Computed values

compound, symmetry, system, functional, remark, result, measured
PbSnO2, Imma, "Al substituting for Sn, 25% Al", rev-vdW-DF2, -, theoretical widest band gap in the vicinity of the Fermi level 0.869 eV; theoretical occupied-unoccupied gap 0.000 eV, -
Ge₄SSe₃, -, sheet, PBE, -, electron affinity χ 3.26 eV, -
BN, -, "sheet, under +1.6% of biaxial strain in its plane", PBE0@PBE, -, theoretical widest band gap in the vicinity of the Fermi level 6.364 eV; theoretical occupied-unoccupied gap 6.364 eV, -
SnCuO2, P4mm, "sheet, 2 layers", PBE+D3(BJ), -, cleaving energy 0.39 J/m², -
Zn₃Cd₄MgO₈, "Pm, #6", "Ga-for-Cd substitution (site 2 of 4), x_Ga = 25%", r2SCAN, -, unit-cell edge length a 7.998 angstrom; lattice constant b 3.331 angstrom; lattice parameter c 8.160 angstrom; mean dopant–neighbour distance over the 4 closest atoms 1.914 angstrom; per-atom volume change ΔV/V0 -3.168 %, -
GaAlAg₂Se₄, "I4̄, #82", -, MACE-MPA-0 (machine-learned potential), -, heat of formation -0.55 eV per atom, -
GeBiSbSe₄, "R3m, #160", "sheet, 1-layer slab", rSCAN, -, theoretical VBM–CBM gap 0.18 eV, -
ZnNiLa, "P6̄2m, #189", -, PBEsol, -, heat of formation -0.35 eV per atom, -
MnCoNi6, P4/mmm, "neutral Ni vacancy (next to 4 Mn and 8 Ni), 32-atom cell, from the pure elements", MACE-MPA-0 (machine-learned potential), -, formation enthalpy 1.52 eV, -
BiMn(101̄0), "P6₃/mmc, #194", 14.9 Å thick layer, PBEsol, -, magnetic moment per atom 1.78 Bohr magnetons per atom, -
PtNiGeSi, Pmc21, -, PBE, -, unit-cell edge length a 3.548 angstrom; lattice constant b 5.998 angstrom; lattice parameter c 5.484 angstrom; crystallographic density Dx 10.09 g/cm3; mean distance to the closest neighbouring atom 2.366 angstrom; smallest interatomic separation 2.353 angstrom, -
GaIn₂N₃, "P3m1, #156", "Zn-for-In substitution (site 1 of 2), substituted fraction x = 1/8", LDA, doubtful, net spin magnetization integrated over the cell 0.000 Bohr magnetons; maximum local spin moment 0.000 Bohr magnetons, -
GaSb, "I4̄m2, #119", "neutral Sb vacancy, 32-atom cell, Ga-rich growth conditions", r2SCAN, -, formation enthalpy 1.19 eV, -
theta-Al₂O₃(100), -, 17.4 Å thick layer, HSE06, -, theoretical smallest direct gap 6.157 eV, "bulk Al2O3 (hR10, R-3c): band gap = 8.7 eV (ceramic, >99% purity)"
ZrBr₃, "P6₃/mcm, #193", "neutral Zr vacancy, 24-atom cell, Zr-rich growth conditions", MACE-MPA-0 (machine-learned potential), doubtful: it includes the strain energy of another functional's geometry, formation enthalpy 1.24 eV, -
SiGeO₄(100), "P4̄2₁m, #113", 6.5 Å thick layer, HSE06@PBE, -, theoretical smallest direct gap 4.666 eV, -
ZrGe(101̄0), "P6₃/mmc, #194", 13.2 Å thick layer, PBEsol, doubtful, electronic DOS in a window of about ±0.2 eV centered on the Fermi energy 0.288 states/eV per atom, -
beta-V₂Mn₂O₇, "C2/m, #12", -, r2SCAN, not the ground state, atomic volume 12.4 Å3/atom, volume = 12.85 Å³/atom (diffraction)
In3AlAs4, Cm, "(010) surface, 10.5 Å film", LDA, -, electron affinity χ 4.42 eV, -
AgTaO3, R-3c, "(11-20) surface, 5.5 Å film", PBE0@PBE, -, theoretical VBM–CBM gap 4.53 eV, -
Cd₂Hg₃SeTe₄, "Cm, #8", -, PBE, -, heat of formation -0.29 eV per atom, -
HfSSe, "Cm, #8", "sheet, layer count 2", LDA, doubtful, ionisation energy 5.97 eV, -
α-PbO2-type TiO₂, -, "P-for-O substitution, substituted fraction x = 1/16", WC, doubtful: it includes the strain energy of another functional's geometry, ΔE_sub 6.36 eV, -
diaspore (HAlO₂), -, "(110) surface, 6.9 Å thick layer", MACE-MPA-0 (machine-learned potential), -, surface formation energy 2.02 J/m², "HAlO2 (boehmite, Cmcm): mean surface energy = 0.5 J/m²"
Mg2Cd3O5, Cm, -, MACE-MPA-0 (machine-learned potential), -, heat of formation -1.77 eV per atom, -
AlGaZnO₄, "Imma, #74", -, PBEsol, -, heat of formation -2.28 eV per atom, -
WGeSi, "C2/m, #12", -, PBE, -, electronic DOS in a window of about ±0.4 eV centered on the Fermi energy 0.198 states/eV per atom, -
NbYO₄(001), "P2/c, #13", 10.5 Å thick layer, BLYP, -, ionisation energy 7.06 eV, -
SnGe₅, "P3m1, #156", "neutral Sn vacancy, 24 atoms per supercell", PBE, -, electronic DOS in a window of about ±0.4 eV centered on the Fermi energy 0.260 states/eV per atom, -
beta-GaCuO₂(100), -, 5.3 Å thick layer, MACE-MPA-0 (machine-learned potential), -, surface formation energy 0.41 J/m², -
Al₂Ga₂InSb₅, "Imm2, #44", -, PET-OMAD-S+D3(BJ) (machine-learned potential), -, bulk modulus B0 52 GPa, -
YLaO₃, "P3m1, #156", "Zr-for-Y substitution, substituted fraction x = 1/6", PBEsol, -, net spin magnetization integrated over the cell 0.998 Bohr magnetons; maximum local spin moment 0.164 Bohr magnetons, -